Within r2SCAN, monoclinic CoZr₄Se₈ in C2/m, #12 is found to have a calculated density of 5.808 g/cm3, a mean nearest-neighbor separation of 2.639 Å, a unit-cell edge length a of 12.27 Å, a lattice constant b of 7.540 Å, a cell length c of 8.942 Å and a β (conventional cell) of 133.1 °.
tetragonal CdPt₆Sc in P4/mmm, #123 was studied in r2SCAN, where its calculated density equals 17.34 g/cm3, its mean nearest-neighbor separation equals 2.803 Å, its unit-cell edge length a equals 3.987 Å, its cell length c equals 8.000 Å and its ⟨d_NN⟩ (Cd site, 12-fold coordination) equals 2.839 Å.
orthorhombic WNb₂ReSe₈ in Pmm2, #25 was studied in r2SCAN+D3(BJ), where its calculated density equals 7.822 g/cm3, its mean nearest-neighbor separation equals 2.533 Å, its unit-cell edge length a equals 3.353 Å, its lattice constant b equals 12.94 Å, its cell length c equals 5.811 Å and its ⟨d_NN⟩ (Re site, 6-fold coordination) equals 2.522 Å.
Ca2MgRu2 in Immm was studied in PBEsol, where its calculated density equals 4.775 g/cm3, its mean nearest-neighbor separation equals 2.706 Å, its unit-cell edge length a equals 4.664 Å, its lattice constant b equals 4.945 Å, its cell length c equals 9.245 Å and its ⟨d_NN⟩ (Ru site, 3-fold coordination) equals 2.535 Å.
orthorhombic SnGa₂Pd₃Sr₃ in Ima2, #46 was studied in r2SCAN, where its calculated density equals 6.742 g/cm3, its mean nearest-neighbor separation equals 2.898 Å, its unit-cell edge length a equals 8.736 Å, its lattice constant b equals 12.87 Å and its cell length c equals 7.363 Å.
monoclinic Al₃Sc₂YN₆ in Cm, #8 was studied in PBEsol, where its calculated density equals 4.532 g/cm3, its mean nearest-neighbor separation equals 2.085 Å, its unit-cell edge length a equals 16.00 Å, its lattice constant b equals 3.073 Å, its cell length c equals 5.410 Å and its β (conventional cell) equals 108.7 °.
Within r2SCAN, monoclinic Pb₃MgSr₂ in Cm, #8 is found to have a calculated density of 6.983 g/cm3, a mean nearest-neighbor separation of 3.143 Å, a unit-cell edge length a of 12.09 Å, a lattice constant b of 4.924 Å, a cell length c of 8.106 Å and a β (conventional cell) of 126.0 °.
hexagonal ErKS₂ in P6₃/mmc, #194 was studied in PBEsol, where its calculated density equals 4.534 g/cm3, its mean nearest-neighbor separation equals 2.825 Å, its unit-cell edge length a equals 3.986 Å, its cell length c equals 14.40 Å and its ⟨d_NN⟩ (K site, 6-fold coordination) equals 3.157 Å.
Within PBEsol, PdNiIn2 in P3m1 is found to have a calculated density of 9.191 g/cm3, a mean nearest-neighbor separation of 2.610 Å, a unit-cell edge length a of 3.142 Å, a cell length c of 8.343 Å and a ⟨d_NN⟩ (Pd site, 12-fold coordination) of 2.894 Å.
Within r2SCAN, cubic Co₄VTi in F-43m, #216 is found to have a calculated density of 7.598 g/cm3, a mean nearest-neighbor separation of 2.478 Å, a unit-cell edge length a of 6.638 Å and a ⟨d_NN⟩ (V site, 16-fold coordination) of 2.782 Å.
Within r2SCAN, AuBiS in P1 is found to have a calculated density of 8.730 g/cm3, a mean nearest-neighbor separation of 2.435 Å, a unit-cell edge length a of 4.445 Å, a lattice constant b of 6.360 Å, a cell length c of 6.414 Å and a ⟨d_NN⟩ (Au site, 3-fold coordination) of 2.591 Å.
Within r2SCAN+D3(BJ), monoclinic Sn₃Nb₂Se₁₀ in C2/m, #12 is found to have a calculated density of 5.772 g/cm3, a mean nearest-neighbor separation of 2.600 Å, a unit-cell edge length a of 33.84 Å, a lattice constant b of 3.717 Å, a cell length c of 6.092 Å and a β (conventional cell) of 90.06 °.
tetragonal PbSc₂ in P4/nmm, #129 was studied in r2SCAN, where its calculated density equals 6.711 g/cm3, its mean nearest-neighbor separation equals 3.028 Å, its unit-cell edge length a equals 4.310 Å, its cell length c equals 7.917 Å and its ⟨d_NN⟩ (Pb site, 9-fold coordination) equals 3.083 Å.
Measurements on Cl2 (orthorhombic, Cmce) find a density of 2.09 g/cm³. Cl in C2/m was studied in r2SCAN+D3(BJ), where its calculated density equals 2.191 g/cm3, its cell length c equals 9.096 Å and its β (conventional cell) equals 109.0 °.
rhombohedral ZnHg₂MgTe₄ in R3m, #160 (R3m order with 30% unlike pairs) was studied in HSE06, where its calculated density equals 6.235 g/cm3, its mean nearest-neighbor separation equals 2.760 Å, its unit-cell edge length a equals 4.554 Å and its cell length c equals 89.08 Å.
Within r2SCAN, hexagonal GaAlNi₆Si₄ in P6/mmm, #191 is found to have a calculated density of 6.031 g/cm3, a mean nearest-neighbor separation of 2.358 Å, a unit-cell edge length a of 4.879 Å, a cell length c of 7.494 Å and a ⟨d_NN⟩ (Ni site, 10-fold coordination) of 2.401 Å.
Measurements on SiC (P63mc) find a density of 3.2 g/cm³ (2H wurtzite, single crystal, X-ray density, X-ray diffraction) and a = 3.082, c = 5.039 Å (α, hexagonal). Within PBEsol, wurtzite SiC (started as wurtzite) is found to have a calculated density of 3.220 g/cm3, a mean nearest-neighbor separation of 1.883 Å, a unit-cell edge length a of 3.076 Å, a cell length c of 5.048 Å and a shortest Si–X distance (X any atom) of 1.883 Å.
Within r2SCAN, orthorhombic Au₃W in Pmmn, #59 is found to have a calculated density of 19.04 g/cm3, a mean nearest-neighbor separation of 2.769 Å, a unit-cell edge length a of 4.661 Å, a lattice constant b of 6.003 Å, a cell length c of 4.829 Å and a ⟨d_NN⟩ (Au site, 12-fold coordination) of 2.886 Å.
Within r2SCAN, hexagonal Pt₂GeSi₂ in P6₃/mmc, #194 is found to have a calculated density of 10.49 g/cm3, a mean nearest-neighbor separation of 2.464 Å, a unit-cell edge length a of 3.959 Å, a cell length c of 12.11 Å and a ⟨d_NN⟩ (Ge site, 6-fold coordination) of 2.682 Å.
Within r2SCAN, tetragonal In₂CdSc in P4/mmm, #123 is found to have a calculated density of 7.302 g/cm3, a mean nearest-neighbor separation of 3.132 Å, a unit-cell edge length a of 4.486 Å, a cell length c of 4.373 Å and a ⟨d_NN⟩ (Cd site, 12-fold coordination) of 3.146 Å.
rhombohedral GaNi₂BiO₆ in R3, #146 was studied in r2SCAN, where its calculated density equals 7.709 g/cm3, its mean nearest-neighbor separation equals 1.957 Å, its unit-cell edge length a equals 5.151 Å, its cell length c equals 13.84 Å and its ⟨d_NN⟩ (Bi site, 6-fold coordination) equals 2.347 Å.
Measurements on Pd3Lu (Pm-3m) find a = 4.029 Å (diffraction). Within r2SCAN, AuCu3-type Pd₃Lu is found to have a calculated density of 12.30 g/cm3, a mean nearest-neighbor separation of 2.868 Å, a unit-cell edge length a of 4.056 Å and a ⟨d_NN⟩ (Lu site, 12-fold coordination) of 2.868 Å.
TaMoCo4Al2 in P4/mmm was studied in PBEsol, where its calculated density equals 9.392 g/cm3, its mean nearest-neighbor separation equals 2.528 Å, its unit-cell edge length a equals 4.130 Å, its cell length c equals 5.873 Å and its ⟨d_NN⟩ (Mo site, 8-fold coordination) equals 2.523 Å.
Within PBEsol, monoclinic Pt₂FeCr in C2/m, #12 is found to have a calculated density of 15.72 g/cm3, a mean nearest-neighbor separation of 2.571 Å, a unit-cell edge length a of 8.530 Å, a lattice constant b of 10.62 Å, a cell length c of 6.269 Å and a β (conventional cell) of 132.2 °.
tetragonal FeN in I4/mmm, #139 was studied in PBEsol, where its calculated density equals 7.083 g/cm3, its unit-cell edge length a equals 2.855 Å, its cell length c equals 4.018 Å and its ⟨d_NN⟩ (Fe site, 6-fold coordination) equals 2.015 Å.
orthorhombic Ga₄Ta₃ in Immm, #71 was studied in PBEsol, where its calculated density equals 12.27 g/cm3, its mean nearest-neighbor separation equals 2.597 Å, its unit-cell edge length a equals 2.820 Å, its lattice constant b equals 4.482 Å, its cell length c equals 17.60 Å and its mean first-shell distance ⟨R⟩ for the Ta site equals 2.845 Å.
Within HSE06, cubic AlLaF₆ in Fm-3m, #225 (+2% uniaxial strain along [110]) is found to have a calculated density of 3.265 g/cm3, a mean nearest-neighbor separation of 1.876 Å, a shortest F nearest-neighbour distance of 1.809 Å, a d_max from F to its first coordination shell of 1.813 Å and an average transverse strain of -0.814 %.
cubic PdRuMn₆ in Pm-3, #200 was studied in r2SCAN (remark: not the ground state; doubtful), where its calculated density equals 7.530 g/cm3, its mean nearest-neighbor separation equals 2.519 Å, its unit-cell edge length a equals 4.911 Å and its ⟨d_NN⟩ (Mn site, 14-fold coordination) equals 2.854 Å.
monoclinic Ga₄NPAs₂ in C2, #5 was studied in r2SCAN, where its calculated density equals 5.221 g/cm3, its mean nearest-neighbor separation equals 2.262 Å, its unit-cell edge length a equals 7.561 Å, its lattice constant b equals 21.08 Å, its cell length c equals 5.346 Å and its β (conventional cell) equals 135.0 °.
Within r2SCAN, orthorhombic BiIn₅Se₄ in Immm, #71 is found to have a calculated density of 6.922 g/cm3, a mean nearest-neighbor separation of 2.890 Å, a unit-cell edge length a of 4.177 Å, a lattice constant b of 6.003 Å, a cell length c of 21.03 Å and a ⟨d_NN⟩ (In site, 6-fold coordination) of 2.977 Å.
CePt2Zn3 in P6/mmm was studied in PBEsol, where its calculated density equals 11.75 g/cm3, its mean nearest-neighbor separation equals 2.694 Å, its unit-cell edge length a equals 5.263 Å, its cell length c equals 4.281 Å and its ⟨d_NN⟩ (Pt site, 6-fold coordination) equals 2.625 Å.
Within HSE06+D3, rhombohedral BiSbTe₃ in R3m, #160 is found to have a calculated density of 7.120 g/cm3, a mean nearest-neighbor separation of 3.043 Å, a unit-cell edge length a of 4.320 Å, a cell length c of 30.89 Å and a ⟨d_NN⟩ (Sb site, 6-fold coordination) of 3.074 Å.